{"compound": "Cs4NiGe2O7", "space_group": "P-1", "method": "PBE+U", "theoretical gap between occupied and unoccupied bands at the sampled k-points (may overestimate the band gap, reported as 0 below 0.1 eV) [eV]": 2.54}
{"compound": "MgAg2", "space_group": "Cmcm", "method": "GGA-PBEsol", "remark": "without LO-TO splitting", "ω_max(Γ) [1/cm]": 262}
{"compound": "MnO", "space_group": "I-4m2", "system": "+0.75% biaxial strain in the (001) plane", "method": "rigid-ion Morse (force field)", "mean atomic volume [Å³ per atom]": 13.7, "measured": "unstrained MnO (Fm-3m): volume = 10.97 Å³/atom (diffraction)"}
{"compound": "HfTiSi2O8", "space_group": "Pm", "system": "(001) in-plane biaxial strain of -3%, no out-of-plane cell relaxation", "method": "GGA-PBE", "remark": "doubtful", "energy difference ΔE with respect to the unstrained lattice [meV/atom]": 31.89}
{"compound": "Ni3TeO6", "space_group": "R3", "system": "spins alternating (10-10) planes", "method": "mBJ", "magnetic moment [Bohr magnetons per atom]": 0.00}
{"compound": "Pb2GaNbO6", "space_group": "P4/mmm", "method": "MACE-MPA-0 (machine-learned potential)", "mean atomic volume [Å³ per atom]": 13.2}
{"compound": "WMo2VSO7", "space_group": "Cm", "method": "DFT-LDA", "remark": "doubtful", "D(E) averaged from about 0.4 eV below to about 0.4 eV above E_F [states/eV per atom]": 0.198}
{"compound": "Li2Fe3TeO8", "space_group": "P63mc", "system": "(0001) plane strained biaxially by +3%", "method": "GGA-PBE", "relative change in the (0001) interplanar spacing [%]": -1.985}
{"compound": "BiOBr", "space_group": "Pnma", "system": "(001) plane strained biaxially by +0.75%", "method": "HSEsol", "theoretical VBM–CBM gap [eV]": 3.58, "measured": "unstrained BiOBr (P4/nmm): band gap = 2.75 eV (indirect)"}
{"compound": "In2AlAs2Sb", "space_group": "P3m1", "system": "under 6 GPa", "method": "GGA-PBEsol", "cell parameter a [Å]": 4.178, "unit-cell parameter c [Å]": 10.29, "crystallographic density D_x [g/cm3]": 5.637, "average nearest-neighbor distance [Å]": 2.512, "shortest In–neighbor distance in the first coordination shell [Å]": 2.562, "distance from indium to the furthest atom in its first coordination sphere [Å]": 2.716}
{"compound": "W2Mo2S5Se3", "system": "two-dimensional crystal, uniaxially strained in-plane by +3.6%, normal to a shortest lattice vector, remaining dimensions unchanged", "method": "optB88-vdW", "theoretical VBM–CBM gap [eV]": 1.23}
{"compound": "SnSb", "space_group": "P4/mmm", "system": "-0.75% uniaxial strain along [110]", "method": "r²SCAN", "D(E) averaged from about 0.2 eV below to about 0.2 eV above E_F [states/eV per atom]": 0.516, "energy difference ΔE with respect to the unstrained lattice [meV/atom]": 0.072, "uniaxial stress (tension positive) [GPa]": -0.154}
{"compound": "Eu2BN2I", "space_group": "P21/m", "method": "PBE+U", "heat of formation [eV atom⁻¹]": -1.48}
{"compound": "rock-salt GaP", "space_group": "Fm-3m", "method": "PBE+D4", "v_L (polycrystal) [km s⁻¹]": 5.443, "polycrystalline shear wave velocity [km s⁻¹]": 2.754, "Debye temperature Θ_D from the average sound velocity [K]": 360.5, "measured": "GaP (F-43m): longitudinal speed of sound = 6.32 km/s (298 K), transverse speed of sound = 3.75 km/s; GaP (cubic, F-43m): Debye temperature = 460 K"}
{"compound": "Ga5P3As2", "space_group": "Cm", "method": "GFN1-xTB (tight binding)", "Debye temperature Θ_D from the average sound velocity [K]": 332.9}
{"compound": "rhombohedral BaTiO3", "space_group": "R3m", "system": "+4.5% biaxial strain in the (0001) plane", "method": "GGA-PBEsol", "energy difference ΔE with respect to the unstrained lattice [meV/atom]": 43.83, "average in-plane stress (σ_xx + σ_yy)/2 (tensile > 0) [GPa]": 11.06}
{"compound": "Cu2InAlO4", "space_group": "C2/m", "system": "[010] axis strained uniaxially by +1.6%", "method": "GGA-PBE", "remark": "doubtful", "direction-averaged hole mass m_h (harmonic mean) [m_e]": 2.450}
{"compound": "Ti2Mn6B5", "space_group": "R-3m", "method": "GGA-PBE", "cell parameter a [Å]": 5.723, "unit-cell parameter c [Å]": 13.88}
{"compound": "NiPdGe", "space_group": "P4/nmm", "method": "GGA-PBEsol", "mean atomic volume [Å³ per atom]": 13.3}
{"compound": "InS", "system": "sheet, on the lattice of InSe", "method": "GGA-PBE", "remark": "without LO-TO splitting", "ω_max(Γ) [1/cm]": 252}
{"compound": "MgAl2S4", "space_group": "Fd-3m", "system": "+0.5% biaxial strain in the (001) plane", "method": "MACE-MPA-0 (machine-learned potential)", "energy difference ΔE with respect to the unstrained lattice [meV/atom]": 0.266, "average in-plane stress (σ_xx + σ_yy)/2 (tensile > 0) [GPa]": 0.442}
{"compound": "Pb2NbTiO6", "space_group": "P4/mmm", "method": "MS2", "remark": "doubtful: the k-mesh, or the interpolation on it, may be too coarse", "D(E) averaged from about 0.2 eV below to about 0.2 eV above E_F [states/eV per atom]": 0.250}
{"compound": "In2GaAlO6", "space_group": "P-6m2", "system": "[0001] axis strained uniaxially by -1.6%", "method": "GGA-PBE", "average transverse strain [%]": 0.511}
{"compound": "HfTi3O8", "space_group": "Cmmm", "system": "(100) plane strained biaxially by -3%", "method": "PBE+U", "direction-averaged hole mass m_h (harmonic mean) [m_e]": 2.277}
{"compound": "ZrS2", "system": "two-dimensional crystal, at the lattice parameters of SnS2", "method": "GGA-PBEsol", "electron affinity [eV]": 5.32}
{"compound": "KScZr2O6", "space_group": "Amm2", "method": "DFT-LDA", "remark": "doubtful: it includes the strain energy of another functional's geometry", "heat of formation [eV atom⁻¹]": -3.38}
{"compound": "NbTiMoN3", "space_group": "Amm2", "system": "-1.6% biaxial strain in the (001) plane", "method": "r²SCAN", "distance from niobium to the furthest atom in its first coordination sphere [Å]": 2.180, "relative change in the (001) interplanar spacing [%]": 0.838}
{"compound": "wurtzite AlN", "method": "PBEsol+D3(BJ)", "mean atomic volume [Å³ per atom]": 10.3, "measured": "volume = 10.43 Å³/atom (diffraction)"}
{"compound": "Hg2Sn2SeTe3", "space_group": "P4/mmm", "method": "MACE-MPA-0 (machine-learned potential)", "lowest zone-center optical phonon frequency (negative if imaginary) [1/cm]": -70.20}
{"compound": "BaSrZrNbO6", "space_group": "F-43m", "method": "MACE-MPA-0 (machine-learned potential)", "heat of formation [eV atom⁻¹]": -3.12}
{"compound": "cubic K3Bi", "space_group": "Fm-3m", "method": "GGA-PBEsol", "remark": "doubtful: the gap is so narrow that the bands may be inverted", "direction-averaged hole mass m_h (harmonic mean) [m_e]": 0.149}
{"compound": "hcp Li", "space_group": "P63/mmc", "system": "+1.2% biaxial strain in the (11-20) plane", "method": "AM05", "D(E) averaged from about 0.2 eV below to about 0.2 eV above E_F [states/eV per atom]": 0.494, "average band velocity magnitude at E_F [10⁵ m/s]": 7.867}